formula  symmetry  system  method  remark  result  experiment
MgTi₄N₅  Immm, orthorhombic  (001) facet, slab thickness = 22.4 Å  DFT-HSE06  -  work function 3.16 eV  -
SnGeTe2  C2  Bi substituting for Sn (site 2 of 3), 1 in 9  DFT-r2SCAN  doubtful  substitution energy 0.68 eV  -
V₄N₃  -  thin film exposing the (100) face, roughly 8 angstroms thick  DFT-HSE06  -  theoretical band gap 0.00 eV  -
SnBiSbTe₄  P2/m, monoclinic  atomically thin sheet, N = 2 layers  SG4  -  electron affinity 4.27 eV  -
α-MoB2  P6/mmm  -  HSE03  -  density of states within about 0.4 eV of the Fermi level 0.434 states/eV per atom  -
LaY3In2  -  (110) film, about 9 Å thick ({10-10} on the underlying hexagonal axes), with Al for the outermost In  DFT-PBEsol  -  work function 3.50 eV  -
InGaAl₂Sb₄  P4̄2m, tetragonal  substitutional Ge on the In site, 1/6 substitution  DFT-PBEsol  -  substitution energy 0.33 eV  -
Ta₃Ti₃WCo₅  Imm2, orthorhombic  -  mBEEF  -  density of states within about 0.4 eV of the Fermi level 0.654 states/eV per atom; spin polarisation near the Fermi level 57.45 %; largest spin moment on one atom 1.449 μB  -
Ba2InPbP  -  (010) film, about 10 Å thick (on the ordered crystal's own axes), with Ga for the outermost In  DFT-r2SCAN  -  ionization potential 3.14 eV  -
Ba₂LaNbO₆  C2/m, monoclinic  -  evGW0@r²SCAN  -  theoretical widest gap near the Fermi level 4.679 eV; theoretical gap between filled and empty levels 4.679 eV  -
Ta₃VN₄  P6̄m2, hexagonal  neutral O interstitial, 32-atom host supercell  DFT-r2SCAN  -  largest shift of a host atom 0.637 Å  -
Sn₄GeSe₁₀  P3̄m1, trigonal  -  rVV10  -  density of states within about 0.4 eV of the Fermi level 0.271 states/eV per atom  -
Mg3ZrCu8  P3m1  Co substituting for Cu (site 1 of 4), 1 in 24  SevenNet-l3i5 (machine-learned potential)  -  substitution energy 0.42 eV  -
AuSnSb  Pbca, orthorhombic  (001) facet, slab thickness = 13.1 Å  DFT-r2SCAN  -  density of states within about 0.2 eV of the Fermi level 0.271 states/eV per atom  -
Zr₆RuBi₂  P31m, trigonal  neutral Zr antisite on the Bi site, 27-atom host supercell, chemical potentials taken from the elemental phases  optB86b-vdW  doubtful: it includes the strain energy of another functional's geometry  defect formation energy 1.80 eV  -
ramsdellite TiO₂  -  -  DFT-PBEsol  -  volume 11.3 Å³ per atom  volume = 11.43 Å³/atom (diffraction)
ZrNbV4Ir2  Pm  -  AM05  doubtful: it includes the strain energy of another functional's geometry  energy of mixing from ZrNb5Ir2 and ZrV5Ir2 in the P-4m2 structure 15.69 meV/atom  -
Hg2ZnTe3  Cc  (010) surface, 13.5 Å film  DFT-HSE06  -  theoretical band gap 1.28 eV  -
BaPt₃  R3̄m, rhombohedral  (112̄0) facet, slab thickness = 4.5 Å  DFT-r2SCAN  -  density of states within about 0.2 eV of the Fermi level 0.524 states/eV per atom  -
SrCaMg4Pt2  Pm  -  DFT-PBEsol  -  density of states within about 0.4 eV of the Fermi level 0.522 states/eV per atom  -
Y₆MoSb₂  P6̄2m, hexagonal  (101̄0) facet, slab thickness = 14.0 Å  DFT-r2SCAN  -  surface energy 0.89 J/m²  -
low cristobalite (SiO₂)  -  substitutional Pd on the Si site, 1/8 substitution  DFT-PBEsol  -  net spin moment of the cell 2 μB; largest spin moment on one atom 0.684 μB  -
NaFeO₆I  P312, trigonal  (112̄0) facet, slab thickness = 7.5 Å  PBEsol+U  -  ionization potential 6.73 eV  -
GdAu2Si2  I4/mmm  -  PBEsol+SOC  -  net moment 1.37 μB per atom  -